Q: What does the study of doping limits (r2SCAN+rVV10, against HSE06's band edges) give for Cd2Se3Zn (space group Cc, #9)?
A: The depth of the n-type pinning level below the bottom of the conduction band is -0.63 eV, the EF − EV at the p-type doping limit is -0.25 eV and the min(n-type doping limit below CBM, p-type doping limit above VBM) is -0.63 eV.

Experiment gives PtTe2 (layered 1T, P-3m1) a band gap of 0.5 eV (monolayer, scanning tunneling spectroscopy).
Q: What does HSE give for platinum ditelluride (PtTe2) (space group P-3m1, #164)?
A: The theoretical bandgap is 0.00 eV.

Task: estimate the r²SCAN result for Eu2Si (space group Pnma, #62).
Answer: magnetic moment per atom 4.67 μ_B/atom

Q: What does HSE give for In2AlP3 (space group Imm2)?
A: The theoretical direct band gap is 2.15 eV, the theoretical band gap in the presence of spin-orbit coupling is 2.13 eV, the mass per unit volume is 4.07 g/cm^3 and the E_compound − E_competing phases is 8 meV/atom.

Q: What does r²SCAN give for Cu2Au (space group Cmcm)?
A: The ΔHf is -0.04 eV/atom.

Q: What does r2SCAN+U give for Ca8CrMo15O32 (space group C2/m, #12)?
A: The bulk modulus B0 is 143 GPa.

Q: What does r2SCANh give for BiCu8Ga7O16 (space group C2/m, #12)?
A: The ΔHf is -1.41 eV/atom.

Task: estimate the r2SCAN+rVV10, with faces that a learned potential relaxed and DFT didn't result for Ba2S3Zn (space group Pnma, #62).
Answer: nanoparticle formation energy ΔEf at a size of 5 nm, using slab models relaxed only with a machine-learned interatomic potential -1.849 eV/atom

Measurements on V2C (Pbcn) find a volume of 10.99 Å³/atom (diffraction).
Q: What does DFT-LDA give for α-divanadium carbide?
A: The average volume per atom is 10.4 Å³ per atom.

Task: estimate the r2SCAN+rVV10 result for the neutral Va_Se defect in Cu2Se2SnTe2Zn (space group C2, #5) (under selenium-rich conditions).
Answer: E_form 2.18 eV

Task: estimate the r²SCAN result for B18CdW5 (space group P3m1, #156).
Answer: magnetic moment per atom 0.00 μ_B/atom

Q: What does r²SCAN give for Hf6Co7Al16 (space group Fm-3m) (no spin)?
A: The average volume per atom is 14.5 Å³ per atom.

Task: estimate the the study of a defect in HSE06 (with r2SCAN's lattice and size correction) result for the Ta_Sc defect in pyrochlore scandium pyrogermanate.
Answer: EC − ED (HSE06) 1.49 eV, EA − E_VBM of the defect (HSE06) 5.51 eV and deepest defect level from the nearest band edge (HSE06) 2.10 eV

Task: estimate the r²SCAN result for NaNiPt2O6 (space group C2/m).
Answer: bulk modulus B0 65 GPa

Q: What does r²SCAN give for the (331) surface of ZrRhSb (space group F-43m) (remark: may be polar)?
A: The surface energy σ is 1.88 J/m^2.

Task: estimate the HSE result for PbTb2Te (space group R-3m, #166) (remark: 4f levels left out).
Answer: theoretical bandgap 0.00 eV